* rhombohedral CoNiSi4 [R-3m]: PBEsol V/N 12.7 A^3/atom
* tetragonal AuGaTe2 [I4/mcm]: PBE V/N 25.3 A^3/atom
* orthorhombic GdNi [Cmcm], uniaxial strain ε = -2.4% along [001]: PBE V/N 20.6 A^3/atom; vs measured: unstrained GdNi (Cmcm): volume 20.66 Å³/atom (diffraction)
* tetragonal In5PAs4 [I-4m2], uniaxial strain ε = +1.5% along [110]: PET-OMat-S (machine-learned potential) V/N 29.2 A^3/atom
* tetragonal Sr2ZrSnO6 [P4/mmm]: LDA V/N 13.4 A^3/atom
* tetragonal Cd2TeSe [P4mm]: rev-vdW-DF2 V/N 27.7 A^3/atom
* cubic Nb (columbium) [Im-3m], 12 GPa: PBE V/N 17.0 A^3/atom; vs measured: Nb (Im-3m) at ambient pressure: volume 18.07 Å³/atom (diffraction)
* tetragonal InAl7N8 [P4/mmm]: PET-OMat-S (machine-learned potential) V/N 9.1 A^3/atom
* monoclinic GeSi3O8 [C2], -2.4% (001) biaxial strain: PET-OMAD-S (machine-learned potential) V/N 14.0 A^3/atom
* tetragonal Mn2FeNi [P4/mmm]: PBEsol V/N 11.2 A^3/atom
* trigonal Nb3RuN4 [P3m1], +1.5% (0001) biaxial strain: MACE-MPA-0 (machine-learned potential) (remark: doubtful: it relaxed to a cell whose proportions differ from the given one's by over 8%) V/N 11.4 A^3/atom
* rhombohedral MgPbSe2 [R-3m]: PBEsol V/N 24.3 A^3/atom